Simulation summary

[BLYP] CuPt-ordered InGaSb2 in R3m, at 3 GPa: volume = 33.0 Å³ per atom
[CHGNet 0.3.0 (machine-learned potential)] rhombohedral Co₁₇Th₂, under uniaxial strain of +1.5% in the [11-20] direction: volume = 12.9 Å³ per atom
[MACE-MPA-0+D3(BJ) (machine-learned potential)] Zn₄MgO₅ in R3m, pressure: 20 GPa: volume = 10.8 Å³ per atom
[DFT (PBE)] tungsten triselenide in P6/mmm: bulk modulus B_0 = 57 GPa
[DFT (PBE)] MgZnO2 in Pm, -1% biaxial strain in the (010) plane: computed E_g^dir = 1.703 eV; vs lab value: MgZnO2 (alloy, P63mc): band gap 4.5 eV (film)
[DFT-LDA] Hf2Ti7 in Amm2, +3% uniaxial strain along [100]: N(E) within ~0.2 eV of E_F = 0.965 states/eV per atom, E(ε) − E(0) = 9.415 meV per atom, σ (uniaxial, tension positive) = 6.379 GPa
[PET-OMat-S (machine-learned potential)] WSnAg₂O₆ in R-3: volume = 12.5 Å³ per atom
[PBEsol+D3(BJ)] GaBPSb in R3m: volume = 18.8 Å³ per atom